Computed values

| Compound | Symmetry | System | Method | Remark | Volume [Å³ per atom] | lab value |
|---|---|---|---|---|---|---|
| Fe3Al4 | C2/m, monoclinic | - | DFT (PBEsol) | - | 13.1 | - |
| titanium(III) oxychloride | Pmmn, orthorhombic | - | rev-vdW-DF2 | - | 16.1 | volume 17.14 Å³/atom (diffraction) |
| SnHg3Se4 | I-42m | +2% uniaxial strain along [100] | DFT (PBEsol) | - | 30.9 | - |
| In2AlSe4 | I-4, tetragonal | under biaxial strain of -1.5% in the (001) plane | r2SCAN meta-GGA | - | 29.1 | - |
| Ga4P3Bi | I-42m, tetragonal | - | SOGGA11 | - | 22.7 | - |
| Ti3NiS6 | R-3, rhombohedral | uniaxial strain ∥ [1-100]: +3% | GFN1-xTB (tight binding) | doubtful: it relaxed to a cell whose proportions differ from the given one's by over 8% | 17.3 | unstrained Ti3NiS6 (R-3): volume 16.95 Å³/atom (diffraction) |
| FeCoPb | P63/mmc | - | DFT (PBEsol) | - | 14.7 | - |
| YCuC | P42/mmc, tetragonal | - | r2SCAN+rVV10 | - | 15.7 | - |
| Cs2PdO2 | Immm, orthorhombic | - | DFT (PBEsol) | - | 19.6 | - |
| InSbSe2 | C2/c | - | DFT (PBEsol) | - | 26.9 | - |
| Ti3Sn | Pm-3m, cubic | - | r2SCAN meta-GGA | - | 18.0 | - |
| chalcopyrite magnesium silicon arsenide | - | under biaxial strain of -4.5% in the (100) plane | DFT (PBEsol) | - | 22.3 | - |
| C7H16F3NO3S | P-1 | at 2 GPa | HSE06+D3 | - | 8.3 | C7H16F3NO3S (P-1) at ambient pressure: volume 10.01 Å³/atom (173 K, diffraction) |
| LiRuO3 | R-3, rhombohedral | - | r2SCAN meta-GGA | - | 10.5 | - |
| AgCu | P21/m | +1.5% uniaxial strain along [001] | EAM (force field) | - | 14.6 | - |
| Sr2Cu2HfSe5 | C2/m, monoclinic | - | PET-OMat-S (machine-learned potential) | - | 23.6 | - |
| HgZn5 | P-62m, hexagonal | - | PET-OMat-S (machine-learned potential) | - | 16.9 | - |
| Ga8P4As3Sb | P3m1, trigonal | - | DFT-LDA | - | 21.8 | - |
| Sc2Fe2CoAl | C2/m, monoclinic | under biaxial strain of +1% in the (100) plane | DFT (PBEsol) | - | 14.3 | - |
| Sn2TiS2Se4 | P-3m1 | - | optPBE-vdW | - | 25.3 | - |
| Pd3Cd | Pm-3m | - | LAK | - | 17.4 | - |
| Mo4AlSn | I422, tetragonal | - | DFT (PBEsol) | - | 16.6 | - |
| AgBSi4N4 | P-43m, cubic | - | BLYP | - | 30.7 | - |
| Pb3SnCd2Se6 | P-3m1 | - | DFT (PBEsol) | - | 25.9 | - |